tetragonal MnFeNi2 [I-4m2, tetragonal] was studied in MACE-MPA-0 (machine-learned potential), where its volume per atom equals 12 A^3/atom.
An isolated sheet of rhombohedral AuGaS2 [R3m, rhombohedral] (2L) was studied in PBE+D3(BJ), where its N(E) within ~0.2 eV of E_F equals 0.238 states/eV per atom.
Within rev-vdW-DF2, an isolated sheet of monoclinic Sb4SeTe5 [C2/m, monoclinic] (number of layers: 1) is found to have an E_f of -0.1 eV/atom.
Within DFT-PBEsol, a (001)-oriented surface of FeSi-type RuGe (d_slab = 9.7 Å) is found to have a workfunction of 4.7 eV.
Within PBE+D3(BJ), orthorhombic P [Cmce, orthorhombic] is found to have a cell length a of 3.317 angstrom, a b lattice parameter of 10.19 angstrom and a lattice constant c of 4.182 angstrom. Experimentally, it has a = 3.316, b = 10.484, c = 4.379 Å (293 K, diffraction, on the paper's own axes).
Within DFT (LDA), O replacing C (O_C) (next to 3 Nb and 2 Ta) in hexagonal TaNbC2 [P-6m2, hexagonal] (1-in-16 replacement) (remark: doubtful) is found to have a substitution energy of -2.9 eV.
2H-WSe2 [P63/mmc, hexagonal] (+1% biaxial strain in the (0001) plane) was studied in HSEsol, where its computed largest energy gap near the Fermi level equals 1.344 eV and its computed occupied-unoccupied gap equals 1.344 eV. Measurements on unstrained WSe2 (P63/mmc) find a band gap of 1.2 eV (indirect).
Within WC, tetragonal LaSnPb2 [P4/mmm, tetragonal] (remark: doubtful: it includes the strain energy of another functional's geometry) is found to have an E_f of -0.5 eV/atom.
Within DFT-r2SCAN, a neutral Si vacancy defect (Vac_Si) (next to 1 Si and 3 Sn) in rhombohedral SnSi3 [R-3m, rhombohedral] (32-site supercell) is found to have a mean outward relaxation of the nearest neighbours around the defect of -0.280 angstrom and a maximum host-atom displacement of 0.411 angstrom.
A (11-20)-oriented surface of rhombohedral InGa2Al2Sb5 [R3m, rhombohedral] (d_slab = 6.6 Å) was studied in DFT (LDA) (remark: doubtful: it includes the strain energy of another functional's geometry), where its E_surf equals 0.6 J m⁻².
Within DFT-PBEsol, the (100) surface of FeB-type TiSi [Pnma] (6.5 Å film) (remark: doubtful) is found to have a N(E) within ~0.2 eV of E_F of 0.582 states/eV per atom.
The (0001) surface of MoRu3 [P63/mmc] (10.7 Å film) was studied in DFT-PBE, where its workfunction equals 4.6 eV.